Formula & Space group & System & Functional & Remark & Result & measured \\
\hline
trigonal Ta$_3$Nb$_4$WC$_4$ & P3m1 & - & DFT-PBEsol & - & cell volume per atom 13.5 Å3/atom & - \\
trigonal Rh$_3$Si$_2$ & P$\bar{3}$m1 & - & DFT-PBEsol & - & lowest zone-center optical phonon frequency (negative if imaginary) 175.4 cm⁻¹ & - \\
cubic perovskite yttrium orthoaluminate & Pm$\bar{3}$m & - & GW (G0W0 from PBE) & - & calculated lowest direct band-gap energy E$_{dir}$ 5.206 eV & - \\
C40 vanadium disilicide & P6$_4$22 & -3% uniaxial strain along [11-20] & DFT-PBE & - & unit-cell edge length a 4.549 Å; c 6.392 Å; density ρ 4.743 g/cm3; ⟨d$_{NN}$⟩ 2.487 Å; shortest center-to-vertex distance in the V coordination polyhedron 2.501 Å; maximum first-shell V–neighbour separation r$_{max}$ 2.686 Å & unstrained VSi2 (C40, P6222): a = 4.56, c = 6.36 Å; unstrained VSi2 (hexagonal, P6222): density = 4.5 g/cm³ \\
platinum diselenide (PtSe$_2$) & - & two-dimensional structure, +4.8% biaxial strain in its plane & DFT-PBE & - & ⟨d$_{NN}$⟩ 2.571 Å; separation of the outermost nuclei along the surface normal 2.424 Å; shortest center-to-vertex distance in the Se coordination polyhedron 2.571 Å; maximum first-shell Se–neighbour separation r$_{max}$ 2.571 Å & - \\
triclinic V$_7$SnO$_{12}$ & P1 & - & PBE+U & - & largest single-site spin moment (m$_{max}$) 1.910 μ_B & - \\
B2 PtMn & - & - & DFT-PBE & not the ground state & DOS within ~0.2 eV of E$_F$ 0.549 states/eV per atom; average Fermi velocity 6.267 10⁵ m/s; spin polarisation in the vicinity of the Fermi level -37.56 %; largest single-site spin moment (m$_{max}$) 3.912 μ_B & PtMn (P4/mmm): ordered moment = 4.3 μB (powder, for Mn, 295 K, neutron diffraction) \\
Mo2Rh & Fm-3m & - & DFT (LDA) & doubtful: it includes the strain energy of another functional's geometry & enthalpy of formation 0.86 eV per atom & - \\
trigonal VSnSe$_4$ & P$\bar{3}$m1 & +0.75% uniaxial strain along [11-20] & PBE+D3(BJ) & - & DOS within ~0.2 eV of E$_F$ 0.440 states/eV per atom; spin polarisation in the vicinity of the Fermi level 69.77 %; largest single-site spin moment (m$_{max}$) 1.259 μ_B; E(ε) − E(0) 0.295 meV atom⁻¹; σ (uniaxial, tension positive) 0.506 GPa & - \\
tetragonal RhPd & P4/mmm & -3.6% uniaxial strain along [110] & DFT-PBEsol & - & cell volume per atom 13.9 Å3/atom & - \\
WC-type vanadium nitride & P$\bar{6}$m2 & - & LDA+SOC & - & average Fermi velocity 2.392 10⁵ m/s & - \\
CuAu-ordered AlInAs$_2$ & - & -0.8% uniaxial strain along [110] & DFT-HSE06 & - & calculated lowest direct band-gap energy E$_{dir}$ 1.379 eV & - \\